{"compound": "Rh2Ge", "space_group": "P-62m", "system": "lattice fixed to that of Pd2Ge", "method": "DFT (PBEsol)", "electronic DOS in a window of about ±0.2 eV centered on the Fermi energy [states/eV per atom]": 1.165}
{"compound": "Ba2IrO6", "space_group": "Fm-3m", "method": "DFT (PBEsol)", "electronic DOS in a window of about ±0.2 eV centered on the Fermi energy [states/eV per atom]": 0.586, "isotropic shear modulus μ (Hill approximation) [GPa]": 24.37, "Young's modulus E in the Hill approximation [GPa]": 65.03, "elastic constant C11 [GPa]": 94.65, "elastic constant C12 [GPa]": 50.71, "elastic constant C44 [GPa]": 26.12}
{"compound": "NbRuIrMo", "space_group": "Pmmm", "system": "lattice fixed to that of NbRuIrCo", "method": "HSEsol", "electronic DOS in a window of about ±0.2 eV centered on the Fermi energy [states/eV per atom]": 0.730, "Fermi velocity averaged over the Fermi surface [10⁵ m/s]": 6.722}
{"compound": "MgCuNiAl", "space_group": "F-43m", "system": "on the lattice of MgPtNiAl", "method": "DFT (PBEsol)", "electronic DOS in a window of about ±0.2 eV centered on the Fermi energy [states/eV per atom]": 0.371, "Fermi velocity averaged over the Fermi surface [10⁵ m/s]": 8.452, "largest atomic spin magnetic moment [Bohr magnetons]": 0.000, "direction-averaged Drude plasma frequency [eV]": 7.251, "direction-averaged resistivity scaling figure of merit (ρ0λ) [10⁻¹⁶ Ω m²]": 8.144}
{"compound": "BaLuCu2Ge2", "space_group": "P-3m1", "method": "MS2", "electronic DOS in a window of about ±0.2 eV centered on the Fermi energy [states/eV per atom]": 0.425}
{"compound": "NiRu", "space_group": "Pm-3m", "system": "on the lattice of NiMn", "method": "HISS", "electronic DOS in a window of about ±0.2 eV centered on the Fermi energy [states/eV per atom]": 0.563, "electron spin polarization in an energy window around EF [%]": -77.97, "largest atomic spin magnetic moment [Bohr magnetons]": 2.319}
{"compound": "In2Pd3Zn", "space_group": "P4/mmm", "method": "HSE06 hybrid DFT", "electronic DOS in a window of about ±0.2 eV centered on the Fermi energy [states/eV per atom]": 0.289}
{"compound": "Ti4PAsBiSb", "space_group": "P2/m", "method": "LAK", "electronic DOS in a window of about ±0.2 eV centered on the Fermi energy [states/eV per atom]": 0.620}
{"compound": "BaPt3", "space_group": "R-3m", "system": "-4.5% uniaxial strain along [11-20]", "method": "r2SCAN meta-GGA", "electronic DOS in a window of about ±0.2 eV centered on the Fermi energy [states/eV per atom]": 0.532, "Fermi velocity averaged over the Fermi surface [10⁵ m/s]": 5.736, "energy relative to the unstrained structure [meV atom⁻¹]": 36.03, "uniaxial stress (tension positive) [GPa]": -10.53}
{"compound": "C40 vanadium disilicide", "method": "MS0", "electronic DOS in a window of about ±0.2 eV centered on the Fermi energy [states/eV per atom]": 0.526}
{"compound": "W2TiC3", "space_group": "Cm", "method": "r2SCAN+SOC", "electronic DOS in a window of about ±0.2 eV centered on the Fermi energy [states/eV per atom]": 0.485}
{"compound": "Sc2Zn3Al", "space_group": "Cm", "method": "HSE06 hybrid DFT", "electronic DOS in a window of about ±0.2 eV centered on the Fermi energy [states/eV per atom]": 0.475}
{"compound": "Hf3Se4Te2", "space_group": "C2/m", "system": "-1.5% biaxial strain in the (100) plane", "method": "r2SCAN+D3(BJ)", "electronic DOS in a window of about ±0.2 eV centered on the Fermi energy [states/eV per atom]": 0.064, "energy relative to the unstrained structure [meV atom⁻¹]": 3.110, "average of the two in-plane principal stresses (tension taken as positive) [GPa]": -1.181}
{"compound": "Ca2LaS3", "space_group": "P-3m1", "method": "r2SCAN meta-GGA", "electronic DOS in a window of about ±0.2 eV centered on the Fermi energy [states/eV per atom]": 0.268, "isotropic shear modulus μ (Hill approximation) [GPa]": 42.67, "Young's modulus E in the Hill approximation [GPa]": 105.7, "elastic constant C11 [GPa]": 119.6, "elastic constant C12 [GPa]": 34.87, "elastic constant C13 [GPa]": 46.28}
{"compound": "TiNbAu", "space_group": "P4/nmm", "system": "under uniaxial strain of +2.4% in the [100] direction, other dimensions fixed", "method": "r2SCAN meta-GGA", "electronic DOS in a window of about ±0.2 eV centered on the Fermi energy [states/eV per atom]": 0.879, "energy relative to the unstrained structure [meV atom⁻¹]": 6.221, "uniaxial stress (tension positive) [GPa]": 4.841}
{"compound": "molybdenum(IV) selenide", "space_group": "Pnnm", "method": "HSE06 hybrid DFT", "electronic DOS in a window of about ±0.2 eV centered on the Fermi energy [states/eV per atom]": 0.299}
{"compound": "nickel disilicide", "space_group": "Fm-3m", "system": "(111) in-plane biaxial strain of +2.4%", "expt.": "unstrained NiSi2 (Fm-3m): plasma energy 4.6 eV (Drude fit to optical constants); unstrained NiSi2 (Fm-3m): plasma energy 4.6 eV", "method": "GAM", "electronic DOS in a window of about ±0.2 eV centered on the Fermi energy [states/eV per atom]": 0.313, "Fermi velocity averaged over the Fermi surface [10⁵ m/s]": 6.561, "direction-averaged Drude plasma frequency [eV]": 5.596, "in-plane Drude plasma frequency [eV]": 5.692, "ħω_p,c [eV]": 5.397, "direction-averaged resistivity scaling figure of merit (ρ0λ) [10⁻¹⁶ Ω m²]": 12.21}
{"compound": "ZnPt2In", "space_group": "Pmm2", "method": "rMS-RPBEl", "electronic DOS in a window of about ±0.2 eV centered on the Fermi energy [states/eV per atom]": 0.265, "Fermi velocity averaged over the Fermi surface [10⁵ m/s]": 10.76}
{"compound": "Ba2Au2Sn", "space_group": "Immm", "system": "ε_biax = +3% in the (100) plane, all other strains zero", "method": "LDA (VWN)", "electronic DOS in a window of about ±0.2 eV centered on the Fermi energy [states/eV per atom]": 0.393}
{"compound": "ZrTiZn4", "space_group": "F-43m", "system": "(001) in-plane biaxial strain of +2.25%", "method": "BLYP", "electronic DOS in a window of about ±0.2 eV centered on the Fermi energy [states/eV per atom]": 0.723, "electron spin polarization in an energy window around EF [%]": -24.30, "largest atomic spin magnetic moment [Bohr magnetons]": 1.236}
{"compound": "Co2Al2Si", "space_group": "P-3m1", "system": "under uniaxial strain of +2% in the [0001] direction, other dimensions fixed", "method": "HSE06 hybrid DFT", "electronic DOS in a window of about ±0.2 eV centered on the Fermi energy [states/eV per atom]": 0.423, "energy relative to the unstrained structure [meV atom⁻¹]": 4.323, "uniaxial stress (tension positive) [GPa]": 5.523}
{"compound": "CrAuTe4", "space_group": "P2/m", "method": "r2SCAN meta-GGA", "remark": "not the ground state", "electronic DOS in a window of about ±0.2 eV centered on the Fermi energy [states/eV per atom]": 0.139, "electron spin polarization in an energy window around EF [%]": 5.37, "largest atomic spin magnetic moment [Bohr magnetons]": 3.241}
{"compound": "Y2AlSi2", "space_group": "Immm", "system": "(001) in-plane biaxial strain of -1%", "method": "DFT (PBEsol)", "electronic DOS in a window of about ±0.2 eV centered on the Fermi energy [states/eV per atom]": 0.469, "energy relative to the unstrained structure [meV atom⁻¹]": 2.333, "average of the two in-plane principal stresses (tension taken as positive) [GPa]": -1.907}
{"compound": "infinite-layer LaNiO2", "system": "ε_biax = -3% in the (100) plane, all other strains zero", "method": "DFT (PBEsol)", "electronic DOS in a window of about ±0.2 eV centered on the Fermi energy [states/eV per atom]": 0.312, "Fermi velocity averaged over the Fermi surface [10⁵ m/s]": 4.986, "largest atomic spin magnetic moment [Bohr magnetons]": 0.000, "energy relative to the unstrained structure [meV atom⁻¹]": 29.52, "average of the two in-plane principal stresses (tension taken as positive) [GPa]": -13.60}